Calculated properties

formula & space group & case & method & result & experiment \\
\hline
MgLa2Ir4Si3 & C222 & Ru substituting for Ir (site 2 of 3), 1 in 12 & r2SCAN & a-axis lattice constant 5.913 angstrom; b lattice parameter 5.916 angstrom; c lattice constant 10.33 angstrom; mean dopant–neighbour distance over the 4 closest atoms 2.410 angstrom; ΔV$_{atom}$/V$_{atom}$ 0.073 % & - \\
LaLu$_2$TaO$_7$ & Cmcm, No. 63 & Ti$_{\mathrm{Ta}}$, substitution level 1/4 & r2SCAN & a-axis lattice constant 7.429 angstrom; b lattice parameter 10.43 angstrom; c lattice constant 7.507 angstrom; mean dopant–neighbour distance over the 6 closest atoms 1.973 angstrom; ΔV$_{atom}$/V$_{atom}$ -0.937 % & - \\
Ga$_3$Al$_4$BN$_8$ & Cm, No. 8 & Sn$_{\mathrm{Ga}}$ (site 2 of 2), substitution level 1/12 & HSE06 & a-axis lattice constant 9.942 angstrom; b lattice parameter 6.158 angstrom; c lattice constant 7.271 angstrom; mean dopant–neighbour distance over the 4 closest atoms 2.055 angstrom; ΔV$_{atom}$/V$_{atom}$ 1.095 % & - \\
Pb2Sn2S3Se & R-3m & - & r2SCAN & a-axis lattice constant 4.206 angstrom; c lattice constant 41.19 angstrom & - \\
BaHBr2 & P2/m & - & r2SCAN & a-axis lattice constant 5.457 angstrom; b lattice parameter 5.498 angstrom; c lattice constant 7.758 angstrom; ρ$_{calc}$ 4.254 g/cc; average nearest-neighbor distance 2.575 angstrom; angle between the a and c axes of the conventional cell 90.62 ° & - \\
Zr4GaAl & P4/mcc & - & r2SCAN & a-axis lattice constant 6.767 angstrom; c lattice constant 5.423 angstrom & - \\
CaTlTeI & - & sheet & r2SCAN & a-axis lattice constant 4.528 angstrom; thickness d from the bottommost to the topmost atom 5.461 angstrom & - \\
LiC$_2$HO$_2$ & P$\bar{1}$, No. 2 & - & r2SCAN & a-axis lattice constant 3.329 angstrom; b lattice parameter 4.930 angstrom; c lattice constant 7.443 angstrom & a = 3.339, b = 4.93, c = 7.474 Å (120 K, X-ray diffraction, on the paper's own axes) \\
L12 VPd$_3$ & - & Ti$_{\mathrm{V}}$, substitution level 1/8 & PBEsol & a-axis lattice constant 3.842 angstrom; mean dopant–neighbour distance over the 12 closest atoms 2.723 angstrom; ΔV$_{atom}$/V$_{atom}$ 0.373 % & - \\
Ta$_2$CN & P$\bar{6}$m2, No. 187 & O$_{\mathrm{N}}$ (site 2 of 2), 25% O-doped & r2SCAN & a-axis lattice constant 2.987 angstrom; c lattice constant 23.11 angstrom; mean dopant–neighbour distance over the 6 closest atoms 2.302 angstrom; ΔV$_{atom}$/V$_{atom}$ 0.451 % & - \\
HfSn$_2$S$_6$ & P$\bar{3}$1m, No. 162 & - & HSE06+D3 & a-axis lattice constant 6.321 angstrom; c lattice constant 6.117 angstrom; ρ$_{calc}$ 4.771 g/cc; average nearest-neighbor distance 2.555 angstrom; mean interlayer distance 6.117 angstrom & - \\
beta-CuCNS & P6$_3$mc, No. 186 & Li$_{\mathrm{Cu}}$, substitution level 1/8 & r2SCAN & a-axis lattice constant 3.815 angstrom; c lattice constant 10.93 angstrom; mean separation between the doped site and its nearest neighbour (NN) 1.903 angstrom; ΔV$_{atom}$/V$_{atom}$ 1.637 % & - \\